Calculations on Cu2NiO4 (space group C2/c) with r²SCAN+U yield a maximum local moment m_max of 1.68 Bohr magnetons, a magnetic polarization J of 0.00 T and an energetic preference for ferromagnetism over the lowest-lying alternative ordering of -12 meV per magnetic atom.
Calculations on ZrPtGe (space group Pnma) with r²SCAN yield a bulk modulus of 182 GPa.
Calculations on Cd3ZnTe4 (space group I-42m) with r²SCAN+rVV10 yield a phononic thermal conductivity κ_ph parallel to the crystallographic a axis at 300 K from the BTE at the r2SCAN level of 4.40 W/m·K, a b-axis κ_l at T = 300 K obtained by solving the BTE with the r²SCAN functional of 4.40 W/m·K, a r2SCAN BTE lattice thermal conductivity along c at 300 K of 3.93 W/m·K, a MFP below which phonons contribute 50% of κ_lat at 300 K (r²SCAN, BTE) of 128.1 nm, an isotropic average of the lattice thermal conductivity tensor at 300 K without isotopic disorder (phonon Boltzmann equation, r2SCAN meta-GGA) of 4.29 W/m·K and a 4ph scattering rate Γ_4ph normalised by the total rate for heat-carrying modes at 300 K (BTE with r2SCAN force constants) of 26.2 %.
Calculations on RbAlF4(001) surface (space group No. 127) with r²SCAN+rVV10 yield a surface energy γ of 0.45 J m-2.
Calculations on YSc3O6 (space group Ia-3) with r²SCAN yield a bulk modulus of 175 GPa.
Calculations on KAgNb4P2S20 (space group No. 1) with HSEsol yield a theoretical minimum direct band gap of 2.41 eV, a theoretical SOC-corrected band gap of 2.29 eV, a density of 3.11 g/cc and an energy relative to the most stable decomposition products of -2 meV per atom.
Calculations on Au (space group Fm-3m) with revTPSS yield a density of 19.26 g/cc and a density of states at the Fermi energy of 0.28 per eV per atom. In experiments on it, the density is 19.32 g/cm³ (fcc, 273 K).
With r²SCAN, we obtain for Sr3ZnAl4 (space group No. 186) a bulk modulus of 42 GPa.
Calculations on Ho2NiSi (space group No. 38) with PBEsol with the coupling to phonons yield a Sommerfeld coefficient of 8.45 mJ/(mol K²).
With r²SCAN with the coupling to phonons, we obtain for Tb2SeS (space group No. 166) a Sommerfeld constant γ from r2SCAN of 4.05 mJ/(mol K²).
With r²SCAN, we obtain for BaSrHfZrO6 (space group No. 216) a density of 6.80 g/cc, an energy relative to the most stable decomposition products of 26 meV per atom and a cohesive energy of the solid of 6.89 eV atom⁻¹.
With r²SCAN, we obtain for BaAu3Ga4 (space group P4/mmm) a mean atomic volume of 21.5 Å^3/atom.
With r²SCAN, for the best-conducting or the mean polarisation, we obtain for Ca4Au5Ge3 (space group Cm) (remark: above a zero of ε1 at 0.74 eV that is too damped to count) a lowest plasmon resonance energy (max-conductivity or avg. polarization) of 12.52 eV.
Calculations on Rb2BaO2 (space group P21/c) with PBE0 yield a mean atomic volume of 26.3 Å^3/atom.
Calculations on δ-SrSiO3 with PBE0 yield a mean atomic volume of 14.3 Å^3/atom. Experiment gives SrSiO3 (C2/c) a volume of 14.92 Å³/atom (293 K, diffraction).
Calculations on V5B6 (space group No. 65) with r²SCAN yield a G of 249 GPa and a Young's modulus of 582 GPa.
With r²SCAN, we obtain for BeGeSbP (space group No. 9) a density of 4.62 g/cc, an energy relative to the most stable decomposition products of 57 meV per atom and a cohesive energy of the solid of 3.53 eV atom⁻¹.
Calculations on Ga7AlSb8 (space group No. 216) with r²SCAN+rVV10 yield a density of 5.42 g/cc, an energy relative to the most stable decomposition products of 1 meV per atom and a cohesive energy of the solid of 3.17 eV atom⁻¹.
Calculations on TiNbAlC (space group P63mc) with r²SCAN, with independent particles yield a k (film, λ = 365 nm) of 2.47 and a film refractive index at 365 nm of 2.96.
With r²SCAN, we obtain for the (111) surface of L12 TiAl3 (space group Pm-3m) a surface energy γ of 1.07 J m-2.
With phonons at Γ and the response to a field (r²SCAN+rVV10), we obtain for AgZnInTe3 (space group Cm) a low-frequency dielectric constant used as input to AMSET of 11.6 and an effective polar optical phonon energy of 21 meV.
Calculations on La2CuO4 (space group Cmce) with r²SCAN+U yield a net spin moment of 0.00 Bohr magnetons per atom.
Calculations on ScMo (space group No. 129) with r²SCAN yield a current spin polarisation (positive for majority spin) of 0.00 %, an ω_p,min over all directions of 2.64 eV, a max. eigenvalue of the ω_p tensor of 4.39 eV, a resistivity–mean free path product of 14.1 10⁻¹⁶ Ω m², a product of bulk resistivity and mean free path along the most favourable axis of 11.5 10⁻¹⁶ Ω m² and a ρλ along the worst axis of 25.9 10⁻¹⁶ Ω m².
With r²SCAN, we obtain for YPtIn(20-21) surface (space group No. 189) a surface energy γ of 1.23 J m-2.